Simulation summary

| Formula | Symmetry | System | expt. | Method | Remark | Result |
|---|---|---|---|---|---|---|
| ZrSiS | P4/nmm | - | - | MACE-MPA-0 (machine-learned potential) | - | softest optical mode frequency at q = 0 (negative if unstable) 141.8 cm-1 |
| Ti3NbO8 | Immm, no. 71 | - | - | PET-OMat-S (machine-learned potential) | - | softest optical mode frequency at q = 0 (negative if unstable) 74.45 cm-1 |
| Li3SrInTe4 | P-43m | - | - | DFT-PBE | - | softest optical mode frequency at q = 0 (negative if unstable) 44.81 cm-1; Δn (ne − no) 0.000 |
| stishovite (SiO2) | - | +3% [100] uniaxial strain | unstrained SiO2 (amorphous): electronic permittivity = 2.25 | DFT-PBEsol | - | softest optical mode frequency at q = 0 (negative if unstable) 229.1 cm-1; mean clamped-ion dielectric constant 3.481 |
| Sn2Pd2TiZr | P-4m2, no. 115 | - | - | DFT-r2SCAN | - | softest optical mode frequency at q = 0 (negative if unstable) 101.4 cm-1 |
| LiNbO3-type MgSiO3 | - | -2.4% (0001) biaxial strain | unstrained MgSiO3 (Pbca): electronic permittivity = 2.69 (along b, 60 K, polarised infrared reflectance); unstrained MgSiO3 (enstatite, Pbca): size of the birefringence = 0.009 (single crystal, at 589 nm, natural gem mineral); unstrained MgSiO3 (phase not stated): refractive index = 1.65 (at 589 nm) | DFT-PBE | - | softest optical mode frequency at q = 0 (negative if unstable) 290.5 cm-1; mean clamped-ion dielectric constant 3.302; long-wavelength refractive index n∞ averaged over polarisation directions 1.817; Δn (ne − no) 0.033 |
| Ni3Zr | Pm-3m, no. 221 | - | - | DFT (LDA) | - | softest optical mode frequency at q = 0 (negative if unstable) 159.3 cm-1 |
| WNbS2Te2 | - | sheet | - | PET-OMat-S (machine-learned potential) | - | softest optical mode frequency at q = 0 (negative if unstable) 89.06 cm-1 |
| ZnSiN2 | R3m, no. 160 | under an applied pressure of 6 GPa | - | PBE+D3(BJ) | - | softest optical mode frequency at q = 0 (negative if unstable) 158.7 cm-1 |
| Ge5Si | Imm2, no. 44 | -2% [100] uniaxial strain | - | DFT (LDA) | - | softest optical mode frequency at q = 0 (negative if unstable) 81.15 cm-1 |
| ordered CdTe0.75Se0.25 | P-43m, no. 215 | -1.5% (111) biaxial strain | - | Stillinger-Weber (force field) | - | softest optical mode frequency at q = 0 (negative if unstable) 76.26 cm-1 |
| ordered Ge0.9Si0.1 | I-4m2, no. 119 | under +3.6% shear between [001] and [100] | - | PET-MAD-S 1.6 (machine-learned potential) | - | softest optical mode frequency at q = 0 (negative if unstable) 60.06 cm-1 |
| ZrSc2O5 | Cmc21, no. 36 | - | - | MACE-MPA-0 (machine-learned potential) | - | softest optical mode frequency at q = 0 (negative if unstable) 108.9 cm-1 |
| TaInCa2O6 | P4/mmm, no. 123 | - | - | DFT-PBE | - | softest optical mode frequency at q = 0 (negative if unstable) -165.7 cm-1 |
| perovskite NiKF3 | - | +1.6% biaxial strain parallel to (001), zero out-of-plane strain | - | DFT-PBEsol | doubtful | softest optical mode frequency at q = 0 (negative if unstable) 129.7 cm-1 |
| Zn2Cd2Se3Te | Pmm2, no. 25 | under +1.2% shear between [001] and [010] | - | Stillinger-Weber (force field) | - | softest optical mode frequency at q = 0 (negative if unstable) 65.19 cm-1 |
| Zn4CdS5 | I-4m2 | - | - | DFT-PBEsol | - | softest optical mode frequency at q = 0 (negative if unstable) 55.22 cm-1 |
| Ge3Si | R3m | -3% biaxial strain in the (10-10) plane | - | PW91 | - | softest optical mode frequency at q = 0 (negative if unstable) 58.50 cm-1 |
| NiPtIr6 | P-6m2, no. 187 | - | - | MACE-MPA-0 (machine-learned potential) | - | softest optical mode frequency at q = 0 (negative if unstable) 72.13 cm-1 |
| AlCaLiAs2 | Pmmm, no. 47 | - | - | PET-OMat-S (machine-learned potential) | - | softest optical mode frequency at q = 0 (negative if unstable) 65.71 cm-1 |
| chalcopyrite ZnSiAs2 | I-42d, no. 122 | - | - | DFT-PBE | - | softest optical mode frequency at q = 0 (negative if unstable) 73.22 cm-1 |
| R8 Si | - | -1% (0001) biaxial strain | - | spline MEAM (force field) | doubtful: this method may have relaxed the cell to another structure than the given one | softest optical mode frequency at q = 0 (negative if unstable) 264.0 cm-1 |
| fluorite-type BaBr2 | Fm-3m, no. 225 | - | BaBr2 (orthorhombic, Pnma): refractive index = 1.75 (at 589 nm) | DFT-PBEsol | - | softest optical mode frequency at q = 0 (negative if unstable) 97.21 cm-1; mean clamped-ion dielectric constant 3.420; long-wavelength refractive index n∞ averaged over polarisation directions 1.849; Δn (ne − no) 0.000 |
| CdK4P2 | R-3m, no. 166 | +1.6% [11-20] uniaxial strain | - | DFT-PBEsol | - | softest optical mode frequency at q = 0 (negative if unstable) 50.88 cm-1 |
| YNbN2S | P-6m2 | +1% uniaxial strain along [0001], other dimensions held | - | DFT-PBEsol | - | softest optical mode frequency at q = 0 (negative if unstable) 70.35 cm-1 |
| Fe4HgPb | P-6m2 | - | - | MACE-MPA-0 (machine-learned potential) | - | softest optical mode frequency at q = 0 (negative if unstable) -59.79 cm-1 |
| TiBi | P63/mmc | - | - | PET-OMat-S (machine-learned potential) | - | softest optical mode frequency at q = 0 (negative if unstable) 97.90 cm-1 |
| Al3GaN4 | Pm-3m | at 8 GPa | - | revPBE | - | softest optical mode frequency at q = 0 (negative if unstable) 226.4 cm-1 |
| Al2Ga3InP6 | Cm, no. 8 | - | - | MACE-MPA-0 (machine-learned potential) | - | softest optical mode frequency at q = 0 (negative if unstable) 64.08 cm-1 |
| Al2InP3 | P3m1, no. 156 | - | - | DFT (LDA) | - | softest optical mode frequency at q = 0 (negative if unstable) 64.18 cm-1; mean clamped-ion dielectric constant 9.073 |
| WSSe | - | 2D form, ΔL/L0 = +3% along the in-plane direction orthogonal to a shortest lattice vector, other dimensions clamped | - | GFN1-xTB (tight binding) | - | softest optical mode frequency at q = 0 (negative if unstable) 94.81 cm-1 |
| Ti2SrBaO6 | Cm, no. 8 | - | Ba0.5Sr0.5TiO3 (alloy, Pm-3m): electronic permittivity = 5.48 (298 K, square of refractive index, film deposited at 50% OMR, refractive index squared), refractive index = 2.45 (film, at 470 nm, 298 K) | DFT-PBEsol | - | softest optical mode frequency at q = 0 (negative if unstable) 95.79 cm-1; mean clamped-ion dielectric constant 6.184; long-wavelength refractive index n∞ averaged over polarisation directions 2.487 |